When a nanosheet of GeBiSbSe4 in R3m, No. 160 (1L nanosheet) is calculated with rev-vdW-DF2 (remark: doubtful: the gap is so narrow that the bands may be crossed or inverted), the computed minimum direct band gap is 0.410 eV.

When the LaYO3 (11-20) surface in P-3m1, No. 164 (3.8 Å thick) is calculated with PBEsol, the computed minimum direct band gap is 2.957 eV.

When the Ca2SeTe (11-20) surface in R-3m, No. 166 (8.7 Å thick) is calculated with HSE06, the computed minimum direct band gap is 2.665 eV.

We ran HSEsol on the (010) surface of Ta2O5 in Pmmn (19.7 Å film) and found that its computed minimum direct band gap is 3.438 eV. Experiment gives bulk Ta2O5 (Amm2) a band gap of 4.0 eV (powder, diffuse reflectance).

We ran HSE06@PBE on the (11-20) surface of ZnSiN2 in P3m1 (13.8 Å film) and found that its computed minimum direct band gap is 2.303 eV.

We ran rSCAN on the (10-10) surface of NaSnSb in P63mc (3.7 Å film) and found that its computed minimum direct band gap is 0.825 eV.

We ran RPBE on BiCuSeO in P4/nmm, No. 129 and found that its computed minimum direct band gap is 0.394 eV.

When a nanosheet of AgNO2 in Imm2, No. 44 (2L) is calculated with HSE06@PBE, the computed minimum direct band gap is 3.288 eV.

When InAlSe3 in R3c, No. 161 is calculated with PW91, the computed minimum direct band gap is 0.430 eV.

We ran HSE06@PBE on the Na2LiGaAs2 (110) surface in Cmce, No. 64 (4.6 Å thick) and found that its computed minimum direct band gap is 1.689 eV.

When the Ga2AlAs3 (100) surface in Imm2, No. 44 (10.0 Å thick) is calculated with r²SCAN, the computed minimum direct band gap is 1.601 eV.

We ran LDA on a nanosheet of In4Te2SeS in Pm, No. 6 (2L) and found that its computed minimum direct band gap is 0.887 eV.